Computed values

formula	space group	case	method	remark	result	experiment
α-lead(II) oxide	P4/nmm	isolated sheet, layer count 2	LDA	-	effective mass of electrons 0.48 m0	-
Hg3Zn3Se5Te	P3m1	neutral Hg interstitial, 36-atom cell, from the pure elements	GGA-PBE	doubtful: it includes the strain energy of another functional's geometry	energy of formation 0.9 eV	-
2H-WSSe	P63mc	sheet, 3 layers	r2SCAN+D3(BJ)	-	cleaving energy 0.5 J/m2	-
TiNb(100) surface	Cmmm	6.5 Å slab	SevenNet-0 (machine-learned potential)	-	E_surf 2.2 J/m2	-
calcium plumbate(010) surface	Pbam	4.9 Å slab	GGA-PBEsol	-	calculated band-gap energy 1.9 eV	Ca2PbO4 (Pbam): optical gap = 2.94 eV (from a Tauc plot, at an unstated temperature, by diffuse reflectance, on a powder)
Li₂Mn₃NbO₈	C2/m	-	GGA-PBE	-	largest single-site spin moment (m_max) 3.542 Bohr magnetons	-
α-GeSe	Pnma	sheet, 3 layers	HSE	-	ionization potential 4.8 eV	GeSe (orthorhombic (GeS-type, Pnma)): ionisation energy = 5.47 eV (photoemission)
K5Cl4I	C2/m	neutral Cl vacancy (site 2 of 2), 30-atom cell	LDA	doubtful: the moment doesn't fit the electron count, so bands are partly filled on this k-mesh	net μ_spin per cell 0.778 Bohr magnetons; largest single-site spin moment (m_max) 0.104 Bohr magnetons	-
Li₂ScNbS₄	P2/m	-	GGA-PBE	-	volume per atom 17 Å3/atom	-
Ta2NbCN2	Amm2	-	BLYP	-	calculated band-gap energy 0.0 eV	-
HgTe	F-43m	(110) surface, 6.9 Å film	PET-OMat-S (machine-learned potential)	-	E_surf 0.1 J/m2	-
NbSiC₂	P6₃mc	-	LDA	without LO-TO splitting	maximum zone-center phonon frequency (no LO-TO splitting) 718 cm⁻¹	-
Ga₃Te₂Se	C2/m	isolated sheet, layer count 2	PBE+D3(BJ)	-	cleaving energy 0.3 J/m2	-
CsRb₃As₄O₈	Pm	-	PBE+D3(BJ)	-	enthalpy of formation -1.5 eV per atom	-
hexagonal cadmium telluride(112̄0) surface	-	9.4 Å slab	PBE+D3(BJ)	-	electron affinity 3.8 eV	CdTe (F-43m): electron affinity = 4.28 eV
In₂GaP₃(010) surface	Imm2	18.2 Å slab	HSE06@PBE	-	calculated band-gap energy 1.7 eV	-